DFT results

Ag1 Sc1, (110)-cut slab, about 10 Å thick, with Mg for the outermost Sc | PBEsol | work function 3.9 eV
Al1 Ga2 P3 (space group Imm2), neutral gallium self-interstitial (Ga_i), 30-atom cell, from the pure elements | PBE (remark: doubtful: it includes the strain energy of another functional's geometry) | formation energy 3.9 eV
ordered W0.5Mo0.5Se2 (space group C2/m), molybdenum-site bismuth (BiMo), 1 in 4 | MACE-MPA-0+D3(BJ) (machine-learned potential) | substitution energy 4.3 eV
ordered Sb2Se0.5Te2.5 (space group Cm), (010)-oriented surface, 8.5 Å film | PBE | electron affinity 4.0 eV
Ge4Si3C (space group Pm) | PBEsol | density of states within about 0.4 eV of the Fermi level 0.169 states/eV per atom
Ni3 Pd2, (100)-cut slab, about 7 Å thick ({211} on the underlying cubic axes), with In for the outermost Pd | PW91 | density of states within about 0.2 eV of the Fermi level 1.399 states/eV per atom | spin polarisation near the Fermi level -59.70 % | largest spin moment on one atom 0.514 μB
As1 Cd1 I1 Zn1 (space group R3m) | PET-MAD-S 1.6 (machine-learned potential) (remark: without LO-TO splitting) | highest zone-center phonon 266 cm-1
GeBiSb3Te7 (space group P3m1), neutral Te vacancy (site 5 of 7), 36-atom cell | rev-vdW-DF2 | mean outward shift of the defect site's first shell of neighbours -0.067 Å | largest shift of a host atom 0.672 Å
AgIr3 (space group Pm-3m) | PBEsol | volume 15 Å³/atom
YSb (space group Immm) | PBE | volume 30 Å³/atom [measured: YSb (Fm-3m): volume 29.28 Å³/atom (diffraction)]
yttrium orthoscandate (space group R3c), (11-20)-oriented surface, 8.3 Å film | PBEsol | electron affinity 2.3 eV
Br2 Cl4 Li1 Na5 (space group C2) | PBEsol | shear modulus (Hill average) 14.51 GPa | Young's modulus (Hill average) 36.48 GPa | highest zone-centre vibration of the computed cell 243.7 cm⁻¹ | energy of mixing from Li3Cl2Br and Na3Cl2Br in the Immm structure 10.30 meV/atom | Poisson's ratio (Hill average) 0.257 | longitudinal speed of sound in a polycrystal 4.122 km/s
TiO2 (space group P6222), (10-11) surface, 7.8 Å film | PBEsol | theoretical band gap 3.4 eV [measured: bulk TiO2 (phase not stated): band gap 3.2 eV (pure)]
ordered Si0.5Ge0.25Sn0.25 (space group R3m), (11-20)-oriented surface, 8.2 Å film, hydrogen-capped | PBEsol | ionization potential 4.6 eV
Ag2 Al2 Cu1 (space group C2/m) | PBE | density of states within about 0.2 eV of the Fermi level 0.267 states/eV per atom | shear modulus (Hill average) 25.58 GPa | Young's modulus (Hill average) 70.71 GPa
Cd8 S3 Se1 Te4 (space group P3m1) | PET-MAD-S 1.6 (machine-learned potential) | bulk modulus 45 GPa